DFT results

## rhombohedral Ge₃Si₁₁ (space group R3m)
SOGGA11-X results
computed min. direct gap: 3.653 eV

## cubic Ti₂WCu intermetallic (space group Fm3̄m)
HSE06 hybrid DFT results
elastic stiffness c44: 75.14 GPa
ν_VRH: 0.328
longitudinal sound velocity v_l (polycrystalline): 5.253 km s⁻¹
transverse acoustic velocity v_T in polycrystalline form: 2.659 km s⁻¹
elastic Debye temperature θ_D: 360.0 K

## MgGeN2 (space group P3m1), -2% uniaxial strain along [0001]
PBE0 results
computed electronic band gap: 2.18 eV
measured: MgGeN2 (Pna21): band gap = 4.28 eV (film, optical transmittance)

## wolframite-type NiMoO4 (space group P2/c), +2% biaxial strain in the (010) plane
HSE06 hybrid DFT results
remark: not the ground state
maximum local spin moment: 1.755 Bohr magnetons
E_strain: 7.329 meV/atom
avg. in-plane stress (+ = tension): 5.407 GPa
measured: unstrained NiMoO4 (C2/m): ordered moment = 1.62 μB (for Ni, 1.5 K, neutron powder diffraction)